compound & space group & case & theory & remark & result & experimental value \\
\hline
SnGeSb$_2$Te$_5$ & Cm, no. 8 & neutral Te monovacancy (site 4 of 5), cell size N$_{atoms}$ = 36 & DFT (r2SCAN) & doubtful: the moment doesn't fit the electron count, so bands are partly filled on this k-mesh & M$_{tot}$ per cell 0.629 μB; maximum local spin moment 0.142 μB & - \\
GaAl$_2$NP$_2$(100) slab & I-4m2, no. 119 & film thickness 7.3 Å & DFT (LDA) & - & theoretical band gap 0.77 eV & - \\
cobalt monoboride (CoB) & Cmcm, no. 63 & (010) surface plane, film thickness 7.1 Å & DFT (PBEsol) & - & E$_{surf}$ 2.90 J/m² & - \\
Fe2CoCu & Pmmm & (110) surface, 6.2 Å film & DFT (PBE) & - & mean density of states in a window of roughly ±0.2 eV centred on E$_F$ 1.189 states/eV per atom; spin polarization near the Fermi level -72.68 %; maximum local spin moment 2.721 μB & - \\
L12 AgPt3 & Pm-3m & (111) surface, 4.5 Å film & DFT (PBEsol) & - & mean nearest-neighbor separation 2.717 Å; separation of the film's two opposite outermost atomic planes 2.828 Å; closest atom–atom distance 2.686 Å & - \\
zinc-blende cadmium(II) sulfide(110) slab & - & film thickness 6.2 Å & DFT (PBE) & - & theoretical direct band gap 1.817 eV & bulk CdS (sphalerite, F-43m): band gap = 2.42 eV (298 K) \\
ordered In$_{0.5}$Ga$_{0.5}$N(010) slab & Cm, no. 8 & film thickness 6.7 Å & HSE06@PBE & - & theoretical direct band gap 1.848 eV & In0.5Ga0.5N (alloy, wurtzite, P63mc): band gap = 1.75 eV (film, 295 K, optical absorption) \\
ordered Sn$_{2.5}$Ge$_{0.5}$N$_4$ & Pm, no. 6 & - & DFT (r2SCAN) & - & formation energy per atom 0.18 eV/atom & - \\
Mg1 Si1 Te3 & R3m, #160 & - & DFT (r2SCAN) & doubtful: it includes the strain energy of another functional's geometry & formation energy per atom -0.22 eV/atom & - \\
Al2SeS & P63mc & sheet, 1 layer & r²SCAN+rVV10 & doubtful & hole effective mass (harmonic mean over directions) 2.886 m_e & - \\
In$_4$AlP$_3$Sb$_2$(010) slab & R3m, no. 160 & film thickness 8.6 Å & DFT (PBEsol) & - & IP 5.00 eV & - \\
YVSi$_2$(010) slab & Pmc2$_1$, no. 26 & film thickness 16.1 Å & DFT (LDA) & - & mean density of states in a window of roughly ±0.2 eV centred on E$_F$ 0.725 states/eV per atom & - \\